Task: estimate the PBE0 result for BaCaO₆Ti₂ (Fm3̄m).
Answer: computed band gap 3.97 eV

Q: What does PBE+D3(BJ) give for SSeSi (P3m1) (shear strain of +1.5% between the [11̄00] and [0001] directions) (remark: without LO-TO splitting)?
A: The highest zone-center phonon frequency is 516 cm-1.

Q: What does DFT-PBEsol give for CGeSi₂ (P3m1)?
A: The volume is 15.0 Å³/atom.

Task: estimate the DFT-PBE result for ordered Mg₀.₇₅Zn₀.₂₅O (C2/m) (+0.5% equibiaxial strain in (001)).
Answer: computed smallest direct gap 3.387 eV

Task: estimate the DFT-PBE result for Al₂RhTi (R3̄m).
Answer: density of states within about 0.2 eV of the Fermi level 0.987 states/eV per atom, mean Fermi velocity 2.909 10⁵ m/s, Drude plasma energy (mean over directions) 4.460 eV, Drude plasma energy (in the basal plane) 4.517 eV, Drude plasma energy (along c) 4.344 eV and resistivity times mean free path, ρλ (mean over directions) 9.038 10⁻¹⁶ Ω m²

Task: estimate the HSE06@PBE result for H₈Li₃N₄Tl (I4̄).
Answer: computed band gap 2.70 eV

Task: estimate the DFT (LDA) result for ordered Sn₀.₅Si₀.₅S₂ (C2) (remark: doubtful).
Answer: hole mass (harmonic mean over directions) 1.195 m_e

Q: What does DFT-PBE give for wurtzite aluminum arsenide?
A: The computed band gap is 1.68 eV.
When AlAs (F-43m) is measured, the band gap is 2.16 eV (approximate).

Q: What does rev-vdW-DF2 give for Fe3SSe2 (P4/nmm) (-0.8% biaxial strain in the (001) plane)?
A: The strain normal to the (001) plane is 0.870 %.

Task: estimate the MEAM (force field) result for CoFe (Cmmm) (-1% [001] uniaxial strain).
Answer: energy relative to the unstrained cell 0.796 meV/atom and uniaxial stress, positive in tension -2.214 GPa

Task: estimate the DFT-PBE result for InAlPAs (Pmm2) (+1.2% biaxial strain in the (001) plane).
Answer: longest distance from P to its first shell of neighbours 2.588 Å and strain normal to the (001) plane -1.241 %

Q: What does DFT-r2SCAN give for O₉Pb₃Sn₂Zr (Cm) (remark: doubtful)?
A: The hole mass (harmonic mean over directions) is 0.987 m_e.

Q: What does DFT-PBEsol give for Li₄O₁₀SiSnTi₂ (P4̄m2)?
A: The mean electron effective mass is 2.20 m_e.

Task: estimate the DFT-PBEsol result for Ba2VTaO6 (P4/mmm).
Answer: bulk modulus 167 GPa

Task: estimate the PW91 result for HfO₆SnSrTi (Pmm2).
Answer: computed smallest direct gap 2.726 eV

Task: estimate the DFT-r2SCAN result for gallium-I.
Answer: volume 19.4 Å³/atom
In experiments on it, the volume is 19.47 Å³/atom (diffraction).

Task: estimate the DFT-PBEsol result for ordered EuS₀.₅Te₀.₅ (P4/mmm) (+1% [001] uniaxial strain).
Answer: largest spin moment on one atom 7.052 μB

Q: What does DFT-PBE give for InBAsP (Pmm2)?
A: The lowest optical phonon at the zone centre (negative if imaginary) is 66.34 cm⁻¹.

Task: estimate the SevenNet-0 (machine-learned potential) result for Br₂Mg₄NSb (I4̄m2).
Answer: formation energy -0.70 eV/atom

Q: What does DFT-PBE give for Co₃Fe₄Ni (I4/mmm) ((100)-plane biaxial strain: +2.4%, cell clamped out of plane)?
A: The net magnetic moment is 2.17 μB/atom.

Q: What does MACE-MPA-0+D3(BJ) (machine-learned potential) give for α-zinc phosphide (P4₂/nmc) (-3% [110] uniaxial strain)?
A: The energy relative to the unstrained cell is 2.804 meV/atom and the uniaxial stress, positive in tension is -1.601 GPa.

Q: What does PW91 give for Al₂GaN₄Y (P3m1)?
A: The hole mass (harmonic mean over directions) is 0.883 m_e.

Q: What does DFT-PBE give for YSc4Al2N7 (I4mm)?
A: The volume is 11.4 Å³/atom.

Task: estimate the GFN1-xTB (tight binding) result for As₄In₆PSb (P3m1).
Answer: volume 28.8 Å³/atom